First-principles data

* Er2SbSe [R-3m], with the lattice vectors of Sc2SbSe: HSE06 near-Fermi-level density of states (DOS, window half-width ≈ 0.2 eV) 0.285 states/eV per atom, degree of spin polarisation around EF -0.83 %, max. atomic spin moment ms 3.010 μ_B
* Ge4Hf3Sb4Sc [P-1]: SOGGA (remark: doubtful: it includes the strain energy of another functional's geometry) energy relative to the ordered I4mm structure 0.627 meV/atom
* Cd4HgS4Te [Cm], ε_biax = +0.8% in the (001) plane: r2SCAN V/N 27 Å^3/atom
* C6MoSi2Ta2W [Cm]: HSE06 calculated band gap 0.0 eV
* zinc-blende magnesium selenide [F-43m], sheared by +2.25% between the [001] and [110] axes: GLLB-SC direction-averaged hole mass mh (harmonic mean) 0.631 m_0
* HfInTe2 [R-3m], with the lattice vectors of HfInSe2: LDA near-Fermi-level density of states (DOS, window half-width ≈ 0.2 eV) 0.474 states/eV per atom, average electron speed at the Fermi level 6.729 10⁵ m/s
* Al2Co3Mn [P-3m1], uniaxial strain ε = +3% along [0001]: r2SCAN net magnetic moment μ 0.7 Bohr magnetons per atom
* Sn5Pb2Si3 [Imm2], -0.5% biaxial strain in the (001) plane: r2SCAN near-Fermi-level density of states (DOS, window half-width ≈ 0.2 eV) 0.147 states/eV per atom
* Ag3Ba2Ga4Pd [P-4m2]: PET-OMat-S (machine-learned potential) V/N 24 Å^3/atom
* AlCd3Pt4 [I4/mmm]: r²SCAN+SOC formation energy -0.5 eV per atom
* GeSn3Te4 [P2/c]: PBEsol lattice parameter a 7.582 Å, cell parameter along the b axis 8.731 Å, length of lattice vector c 7.564 Å, ρ_calc 6.605 g/cm³, average nearest-neighbor distance 3.036 Å, conventional unit cell angle β 109.4 deg
* calcium astatide [P-3m1], (0001)-plane biaxial strain: +3%, cell clamped out of plane: rev-vdW-DF2 electron band mass 0.21 m_0
* Cu7W [I4/mmm]: EAM (force field) lowest q = 0 optical phonon frequency ν_opt (minus sign if imaginary) 86.62 cm-1
* AgAlY [C2/m]: PET-OMAD-S (machine-learned potential) V/N 21 Å^3/atom
* SSeTa [R3m], ordered R3m structure with 40% unlike-atom pairs: r²SCAN+D3(BJ) near-Fermi-level density of states (DOS, window half-width ≈ 0.4 eV) 0.621 states/eV per atom, total energy minus that of the R3m configuration in which 15% of pairs are unlike -9.596 meV/atom
* Co3Hf2NiSi4 [C222]: r2SCAN incompressibility 202 GPa
* Co4Ni [Immm], ε_biax = +1% in the (100) plane: PBEsol maximum first-shell Ni–neighbour separation r_max 2.475 Å, out-of-plane strain normal to (100) -0.641 %
* FeNiPt2 [P4/mmm], uniaxial strain ε = +0.5% along [100]: PBEsol (remark: doubtful) average electron speed at the Fermi level 3.101 10⁵ m/s
* MgMnAu4Zn2 [P4/mmm]: r2SCAN V/N 16 Å^3/atom
* fcc argon: rVV10 calculated minimum direct band gap 8.316 eV [expt.: band gap 14.2 eV (exciton series limit in absorption and reflection)]
* Ca2Cu3Ga [R-3m]: r2SCAN C33 114.8 GPa, C44 24.59 GPa, Voigt-Reuss-Hill Poisson ratio ν_VRH 0.303, polycrystalline P-wave velocity 4.573 km s⁻¹, polycrystalline shear wave velocity 2.429 km s⁻¹, ΘD (elastic) 309.9 K
* LiReO4 [I41cd]: r2SCAN V/N 15 Å^3/atom [expt.: LiReO4 (P-1): volume 14.47 Å³/atom (diffraction)]
* AlNi2PtSc4 [R-3m]: PBEsol near-Fermi-level density of states (DOS, window half-width ≈ 0.2 eV) 0.697 states/eV per atom, G_Hill 39.17 GPa, E_VRH 105.3 GPa, C11 172.1 GPa, C12 93.71 GPa, C13 79.04 GPa
* Sn2BiNbO6 [R3], +4.5% uniaxial strain along [11-20], other dimensions held: LDA (remark: doubtful) electron band mass 1.56 m_0
* NiPtW6 [P4/mmm]: LDA near-Fermi-level density of states (DOS, window half-width ≈ 0.2 eV) 0.803 states/eV per atom
* C22H24Te4 [P-1]: r²SCAN+D3(BJ) ρ_calc 2.338 g/cm³, average nearest-neighbor distance 1.233 Å, lattice parameter a 6.896 Å, cell parameter along the b axis 9.699 Å, length of lattice vector c 17.07 Å, avg. NN distance at the Te site (2 neighbors) 2.102 Å
* C8H6BrN3O2 [P-1]: r²SCAN+rVV10 (remark: doubtful: the cell isn't fully relaxed) direction-averaged hole mass mh (harmonic mean) 2.474 m_0
* Cl6MgZn2 [C2/m]: r2SCAN (remark: doubtful: it includes the strain energy of another functional's geometry) formation energy -1.6 eV per atom
* Cu6GaZn [P-6m2]: PET-OMAD-S (machine-learned potential) incompressibility 137 GPa
* Ba2F6Zn [I4/mmm], ε_biax = -1% in the (110) plane: PET-OMAD-S+D3(BJ) (machine-learned potential) V/N 14 Å^3/atom
* AgC2N2Na [R-3m]: LAK median energy of optical transitions 7.953 eV
* GeSi2Sn [Pmm2], ε_biax = +4.5% in the (001) plane: PBEsol (remark: without LO-TO splitting) highest optical phonon frequency at Γ 400 cm-1